{"formula": "Ta8HgSe", "sg": "P4mm", "xc": "r2SCAN+rVV10", "volume [Å³/atom]": 18.7}
{"formula": "Pt2P", "sg": "I4/mmm", "xc": "DFT (PBE)", "volume [Å³/atom]": 16.1}
{"formula": "α-NaFeO2-type SrHfN2", "sg": "R-3m", "xc": "r2SCANh", "volume [Å³/atom]": 14.2}
{"formula": "RePN3", "sg": "C2/c", "xc": "DFT (r2SCAN)", "volume [Å³/atom]": 9.7}
{"formula": "TlBa2CuO5 (Tl-1201)", "xc": "DFT (r2SCAN)", "volume [Å³/atom]": 15.3, "experiment": "volume = 15.71 Å³/atom (diffraction)"}
{"formula": "Li2MgTiO4", "sg": "I-4m2", "xc": "DFT (PBE)", "volume [Å³/atom]": 9.2}
{"formula": "Mn4F15", "sg": "P1", "xc": "r2SCAN+U", "volume [Å³/atom]": 12.4}
{"formula": "Mo4CrB14", "sg": "R-3m", "xc": "DFT (PBE)", "volume [Å³/atom]": 8.4}
{"formula": "La4Rh3", "sg": "I-43d", "xc": "DFT (PBE)", "volume [Å³/atom]": 26.2, "experiment": "volume = 25.70 Å³/atom (diffraction)"}
{"formula": "ordered Ba0.25Ca0.75Se", "sg": "P63/mmc", "xc": "DFT (PBE)", "volume [Å³/atom]": 28.7}
{"formula": "CeNiAl4Ge2", "sg": "R-3m", "xc": "DFT (r2SCAN)", "volume [Å³/atom]": 19.2}
{"formula": "KBeF3", "sg": "P212121", "xc": "DFT (r2SCAN)", "volume [Å³/atom]": 14.5}
{"formula": "Cs3Co2Al4F21", "sg": "Cmcm", "xc": "r2SCAN+rVV10", "volume [Å³/atom]": 13.9}
{"formula": "BaBeAsH", "sg": "P3m1", "xc": "DFT (PBE)", "volume [Å³/atom]": 18.5}
{"formula": "Na3Mn2NiAs3", "sg": "P4/nmm", "xc": "DFT (r2SCAN)", "volume [Å³/atom]": 19.6}
{"formula": "potassium hexachloromolybdate(IV)", "sg": "P4/mnc", "xc": "r2SCAN+U+rVV10", "volume [Å³/atom]": 25.9, "experiment": "K2MoCl6 (Fm-3m): volume = 26.55 Å³/atom (diffraction)"}
{"formula": "CsTaN2", "sg": "I-42d", "xc": "r2SCANh", "volume [Å³/atom]": 21.2}
{"formula": "KCu2I3", "sg": "Cmcm", "xc": "r2SCAN+rVV10", "volume [Å³/atom]": 31.9}
{"formula": "Cu3Cl4", "sg": "P-43m", "xc": "DFT (r2SCAN)", "volume [Å³/atom]": 20.9}
{"formula": "delafossite silver chromite", "sg": "R-3m", "xc": "DFT (r2SCAN)", "volume [Å³/atom]": 11.9, "experiment": "volume = 11.90 Å³/atom (diffraction)"}
{"formula": "Mg2IrH5", "sg": "P4/nmm", "xc": "DFT (r2SCAN)", "volume [Å³/atom]": 9.1}
{"formula": "Ba2CrNbO6", "sg": "Fm-3m", "xc": "DFT (r2SCAN)", "volume [Å³/atom]": 13.0}
{"formula": "lanthanum cobaltite", "sg": "P63mc", "xc": "DFT (PBE)", "volume [Å³/atom]": 12.2, "experiment": "LaCoO3 (Pm-3m): volume = 11.15 Å³/atom (diffraction)"}
{"formula": "thortveitite-type manganese pyrophosphate", "xc": "DFT (r2SCAN)", "volume [Å³/atom]": 11.5, "experiment": "volume = 11.45 Å³/atom (diffraction)"}